| Compound | Symmetry | System | Method | Remark | Result | expt. |
|---|---|---|---|---|---|---|
| nickelous oxide (NiO) | R-3m | - | rigid-ion Morse (force field) | - | bulk modulus 193 GPa | bulk modulus = 173.3 GPa (trigonal, single crystal, 296 K, adiabatic, Hill average, ultrasonic pulse) |
| Ta2NbCo9 | P-3m1 | - | DFT (LDA) | - | DOS within ~0.4 eV of E_F 1.130 states/eV per atom | - |
| Zr4Al3 | P6/mmm | (0001)-plane biaxial strain: +1.2% | DFT-r2SCAN | - | DOS within ~0.2 eV of E_F 0.437 states/eV per atom; strain energy per atom 4.236 meV atom⁻¹; mean in-plane normal stress in the tension-positive convention 2.815 GPa | - |
| ordered Cd0.5Zn0.5S | P3m1 | - | DFT-r2SCAN | doubtful: it includes the strain energy of another functional's geometry | relative energy E_rel (reference: R3m structure) 0.27 meV atom⁻¹ | - |
| ordered Sn0.75Ge0.25O2 | Cmmm | - | DFT-r2SCAN | without LO-TO splitting | highest optical phonon frequency at Γ 789 cm-1 | - |
| lead orthostannate (Pb2SnO4) | P42/mbc | (100)-plane biaxial strain: +1.2% | CHGNet 0.3.0 (machine-learned potential) | - | strain energy per atom -0.144 meV atom⁻¹; mean in-plane normal stress in the tension-positive convention 0.439 GPa | - |
| NiIn2Bi2 | I4mm | - | PBE+D3(BJ) | - | ρ 9.742 g/cm^3; mean nearest-neighbour distance 2.967 Å; cell parameter a 3.220 Å; lattice constant c 23.22 Å; mean Ni-site bond distance (CN = 12) 2.943 Å | - |
| PbSiCSn | P3m1 | - | rSCAN | - | calculated band gap 0.00 eV | - |
| CuAuO2 | R-3m | - | rVV10 | - | DOS within ~0.2 eV of E_F 0.472 states/eV per atom; ⟨v_F⟩ 3.365 10⁵ m/s | - |
| CuCdS2 | P-4m2 | at 6 GPa | RPBE | - | calculated band gap 0.00 eV | - |
| Ga2AlAs3 | Imm2 | +1% biaxial strain in the (001) plane | GFN1-xTB (tight binding) | - | atomic volume 23.4 Å³/atom | - |
| indium monoarsenide (InAs) | - | (001)-plane biaxial strain: -1.5% | MACE-MPA-0 (machine-learned potential) | without LO-TO splitting | highest optical phonon frequency at Γ 212 cm-1 | unstrained InAs (F-43m): highest zone-centre phonon = 215 cm⁻¹ (polycrystal, far-infrared reflectivity) |
| ordered W0.75Mo0.25Se2 | P-6m2 | +1% uniaxial strain parallel to [11-20] | DFT (LDA) | doubtful | electron effective mass 0.55 mₑ | - |
| Ca3HfTi2O9 | P-3m1 | lattice parameters set to Sr3HfTi2O9 values | DFT-PBEsol | - | orientationally averaged effective hole mass (harmonic average) 1.312 mₑ | - |
| RbCuMnN2 | P-4m2 | at 3 GPa | DFT-PBE | - | atomic volume 16.0 Å³/atom | - |
| HfSnS2Se2 | Pm | - | PBE+D3(BJ) | - | ΔE_f -0.92 eV/atom | - |